Computed values

| Compound | Space group | Case | Functional | Remark | Result | experimental value |
|---|---|---|---|---|---|---|
| ordered Si2.5Ge0.5C | No. 121 | - | DFT-PBEsol | - | formation energy 0.27 eV/atom | - |
| Ti3VO8 | No. 12 | - | DFT-PBEsol | - | total magnetic moment per atom 0.08 μ_B/atom | - |
| cuprostibite (dicopper antimonide) | - | - | r2SCAN+SOC | - | electronic density of states near the Fermi level (within about 0.4 eV) 0.281 states/eV per atom | - |
| ordered W0.5Mo0.5Te2 | No. 51 | sheet, 1 layer thick | vdW-DF2 | - | formation energy 0.11 eV/atom | - |
| CuCrS2 | R3m | - | HSE03 | - | theoretical widest DOS gap near the Fermi level EF 0.838 eV; theoretical gap between the highest occupied and lowest unoccupied levels 0.838 eV; maximum local spin moment 3.117 μB | ordered moment = 2.37 μB (for Cr, by neutron diffraction); CuCrS2 (R3m): band gap = 0.83 eV (nanostructure, UV-vis-NIR absorption) |
| Lu2TaNbO8 | Immm | - | DFT-PBEsol | - | directionally averaged hole effective mass (harmonic mean) 2.333 m_0 | - |
| HfZr2AlC4 | No. 47 | niobium substituting for zirconium (Nb(Zr)), 12.5% Nb doping | LAK | - | electronic density of states near the Fermi level (within about 0.4 eV) 0.311 states/eV per atom | - |
| Al3As2Sb | No. 156 | neutral aluminum antisite on the arsenic site (Al(As)) (site 4 of 4), 36 atoms per supercell | DFT-PBE | - | mean outward relaxation of the nearest neighbours around the defect 0.056 Å; largest displacement of a host atom 0.076 Å | - |
| Mg2GeSiN4 | No. 7 | - | DFT (LDA) | - | unit cell dimension a 5.048 Å; lattice parameter b 6.499 Å; lattice parameter c 5.345 Å | - |
| GaAl2As3 | No. 12 | - | DFT-PBE | - | electronic density of states near the Fermi level (within about 0.4 eV) 0.438 states/eV per atom | - |
| TaW | Cmmm | (100) surface, 11.2 Å film | DFT-PBE | doubtful: it includes the strain energy of another functional's geometry | surface energy per unit area 3.49 J/m^2 | - |
| Al2CTe | - | (11-20) film, ≈7-Å-thick layer with the outermost Te substituted by S, indices in the ordered crystal's lattice basis | DFT (LDA) | - | VBM depth below vacuum 5.14 eV | - |